Benchmark for CdCl2 (R-3m)

### Density
| source | value | notes |
|---|---|---|
| lab | 4.047 g/cm³ | C19 |
| rev-vdW-DF2 | 4.053 g/cm³ | calculated |
| PBE+D3(BJ) | 4.057 g/cm³ | calculated |
| vdW-DF3-opt2 | 4.12 g/cm³ | calculated |
| r2SCAN+rVV10 | 4.11 g/cm³ | calculated |
| r2SCAN0 | 3.87 g/cm³ | calculated |
| rVV10 | 4.018 g/cm³ | calculated |
| r2SCAN+D4 | 4.04 g/cm³ | calculated |
| r2SCAN+D3(BJ) | 4.112 g/cm³ | calculated |
| HSE06+D3 | 4.16 g/cm³ | calculated |

### Band gap
| source | value | notes |
|---|---|---|
| lab | 6.4 eV | single crystal, near-normal-incidence reflectance |
| PBE+D4 | 3.37 eV | calculated |
| LDA | 3.12 eV | calculated |
| PBE0 | 5.86 eV | calculated |
| GLLB-SC | 5.93 eV | calculated |
| PBEsol | 3.31 eV | calculated |
| TASK, on the r2SCAN+rVV10 structure | 5.60 eV | calculated |
| GLLB-SC, on the r2SCAN+rVV10 structure | 5.99 eV | calculated |
| PBE | 3.43 eV | calculated |
| r2SCAN | 4.05 eV | calculated |
| r2SCANh, on the r2SCAN+rVV10 structure | 4.91 eV | calculated |
| G0W0@HSE06, on the r2SCAN+rVV10 structure | 6.23 eV | calculated |
| GW (G0W0@PBE) | 5.33 eV | calculated |
| r2SCAN-L | 3.90 eV | calculated |
| r2SCAN+rVV10 | 4.10 eV | calculated |

### Formation energy
| source | value | notes |
|---|---|---|
| lab | -391.5 kJ/mol, or -1.353 eV/atom | formation enthalpy, C19, 298.15 K |
| lab | -93 kcal/mol, or -1.34 eV/atom | formation enthalpy, 291 K |
| lab | -391 kJ/mol, or -1.35 eV/atom | formation enthalpy, 298 K, thermochemical tables |
| lab | -391 kJ/mol, or -1.351 eV/atom | formation enthalpy, 298 K |
| rVV10 | -1.278 eV/atom | calculated |
| PBE0 | -1.251 eV/atom | calculated |
| r2SCAN | -1.373 eV/atom | calculated |
| HSE06 | -1.244 eV/atom | calculated |
| MACE-MPA-0 (a learned potential that was trained on PBE), at its own relaxed structure and not DFT's | -1.093 eV/atom | calculated |
| LDA | -1.265 eV/atom | calculated |
| PET-MAD (a learned potential that was trained on r2SCAN), at its own relaxed structure and not DFT's | -1.378 eV/atom | calculated |
| PBEsol | -1.153 eV/atom | calculated |
| PBE+D3(BJ) | -1.197 eV/atom | calculated |
| PBE | -1.143 eV/atom | calculated |
| r2SCAN+rVV10 | -1.429 eV/atom | calculated |
| SCAN | -1.358 eV/atom | calculated |
| PET-MAD-S 1.6+D3(BJ) (machine-learned potential) | -1.424 eV/atom | calculated |
| optB86b-vdW | -1.276 eV/atom | calculated |

### Lattice constant a
| source | value | notes |
|---|---|---|
| lab | 3.86 Å | C19 |
| lab | 3.854 Å | CdCl2 type |
| lab | 3.85 Å | CdCl2 type |
| lab | 3.846 Å | - |
| PBE+D3(BJ) | 3.858 Å | calculated |
| r2SCAN-L | 3.863 Å | calculated |
| rev-vdW-DF2 | 3.855 Å | calculated |
| revPBE+D3 | 3.854 Å | calculated |
| PBE+D3 | 3.856 Å | calculated |
| PBE | 3.906 Å | calculated |
| HSE06+D3 | 3.834 Å | calculated |
| PBE0 | 3.882 Å | calculated |
| rVV10 | 3.894 Å | calculated |
| HSE06 | 3.881 Å | calculated |
| LDA | 3.767 Å | calculated |
| r2SCAN | 3.86 Å | calculated |
| PBEsol | 3.819 Å | calculated |
| MS2 | 3.847 Å | calculated |